Simulation summary

* LiAgSr$_2$O$_4$ [P4/mmm]: DFT (r2SCAN) calculated electronic band gap 1.07 eV
* alpha-MoO$_3$: hybrid DFT (HSE06) calculated electronic band gap 3.30 eV [measured: band gap = 2.9 eV (crystalline)]
* Na$_5$MgSnSb [P-6m2], start: HSE06: GW (G0W0 from HSE06) calculated electronic band gap 0.81 eV
* ZnIn$_2$ZrS$_5$ [P3m1]: hybrid DFT (HSE06) calculated electronic band gap 0.78 eV
* LiSrP [P6$_3$/mmc]: hybrid DFT (HSE06) calculated electronic band gap 2.06 eV
* K$_3$Cu$_3$As$_2$ [R-3m]: DFT (r2SCAN) calculated electronic band gap 1.45 eV
* Cs$_2$SrSb$_2$O$_7$ [C2/c]: DFT (r2SCAN) calculated electronic band gap 3.26 eV
* NaCuHfSe3 [Cmcm]: DD-r2SCANH with spin-orbit coupling calculated electronic band gap 1.18 eV [measured: NaCuHfSe3 (P21/m): band gap = 1.3 eV (powder, diffuse reflectance)]
* Hg$_2$AlPSe$_2$ [Imm2]: DD-r2SCANH with spin-orbit coupling calculated electronic band gap 1.13 eV
* FeB-type TiSi [Pnma]: DFT (r2SCAN) calculated electronic band gap 0.00 eV [measured: band gap = 0 eV (metallic, no gap)]
* SrZnF4 [I41/a]: hybrid DFT (HSE06) calculated electronic band gap 7.61 eV
* KBi [Pmma]: r2SCAN+rVV10 calculated electronic band gap 0.00 eV
* NiCuH$_2$ [R-3m]: DFT (r2SCAN) calculated electronic band gap 0.00 eV
* AgSbSe$_2$ [Fd-3m]: DFT (r2SCAN) calculated electronic band gap 0.30 eV [measured: AgSbSe2 (alloy, Fm-3m): band gap = 0.32 eV (spectroscopic ellipsometry)]
* Bi3TeBr7 [R3m]: HSE06+D3 calculated electronic band gap 2.70 eV
* K$_2$Ga$_2$As$_2$O$_7$ [P-3m1]: hybrid DFT (HSE06) calculated electronic band gap 5.47 eV
* InBAs$_2$ [I-42d]: hybrid DFT (HSE06) calculated electronic band gap 1.32 eV
* LiScPdPt [F-43m]: DFT-PBEsol calculated electronic band gap 0.00 eV
* KAsH$_2$ [C2]: hybrid DFT (HSE06) calculated electronic band gap 2.95 eV
* Cs2ZrI6 [Fm-3m]: hybrid DFT (HSE06) calculated electronic band gap 2.61 eV
* ThIn$_2$ [P6/mmm]: DFT (r2SCAN) calculated electronic band gap 0.00 eV
* TiP [P6$_3$/mmc]: DFT-PBEsol calculated electronic band gap 0.00 eV
* CaMg$_2$I$_3$Br$_3$ [P31m]: optB88-vdW calculated electronic band gap 3.36 eV
* CdZnS$_2$ [I-42d]: G0W0 with spin-orbit coupling calculated electronic band gap 2.87 eV